Computed values

Sn₂TiO₆ (P4₂/mnm, no. 136) by DFT-r2SCAN => shear elastic modulus 104 GPa, tensile modulus 270 GPa
Al₁₂ZnMg₁₆ (I4̄3m, no. 217), non-spin-polarized by DFT-r2SCAN => shear elastic modulus 32 GPa, tensile modulus 80.3 GPa
Nb₂Se₂S (P2₁/m, no. 11) by DFT-r2SCAN => shear elastic modulus 49 GPa, tensile modulus 121 GPa
ZrTi3 (P63/mmc) by DFT-r2SCAN => shear elastic modulus 46 GPa, tensile modulus 120 GPa
Ruddlesden-Popper Zr₂Ba₃S₇ (I4/mmm, no. 139) by r²SCAN+rVV10 => shear elastic modulus 35 GPa, tensile modulus 88 GPa; vs measured: Zr2Ba3S7 (P42/mnm): Young's modulus 69 GPa (nanoindentation of a single crystal)
FeVP (Pnma, no. 62) by DFT-r2SCAN => shear elastic modulus 138 GPa, tensile modulus 345 GPa
K3AsSe3 (P213) by r²SCAN+rVV10 => shear elastic modulus 8.9 GPa, tensile modulus 23 GPa
sulvanite-type TaCu₃Te₄ by DFT-r2SCAN => shear elastic modulus 23 GPa, tensile modulus 57 GPa
ZnSO₄ (Pnma, no. 62) by DFT-r2SCAN => shear elastic modulus 39 GPa, tensile modulus 101 GPa
Cu2MnAl Heusler alloy (Fm-3m) by DFT-r2SCAN => shear elastic modulus 54 GPa, tensile modulus 142 GPa; vs measured: shear modulus 50.9 GPa (300 K, Hill average of the elastic constants measured by Michelutti et al.), Young's modulus 132.2 GPa (300 K, Hill average of the elastic constants measured by Michelutti et al.)
ordered Mg₀.₅Cd₀.₅Te (P4̄m2, no. 115) by r²SCAN+rVV10 => shear elastic modulus 13 GPa, tensile modulus 36 GPa
Sr₃As₄ (Fdd2, no. 43) by r²SCAN+rVV10 => shear elastic modulus 26 GPa, tensile modulus 65 GPa
CuAsSe (Pbcn, no. 60) by DFT-r2SCAN => shear elastic modulus 29 GPa, tensile modulus 75.3 GPa
In₃Te₂ (R3̄m, no. 166) by r²SCAN+rVV10 => shear elastic modulus 20 GPa, tensile modulus 51 GPa
Hf₃Li₅Se₈ (R3̄m, no. 166) by r²SCAN+rVV10 => shear elastic modulus 34.5 GPa, tensile modulus 85 GPa
InSc₃S₆ (R3, no. 146) by r²SCAN+rVV10 => shear elastic modulus 35 GPa, tensile modulus 92 GPa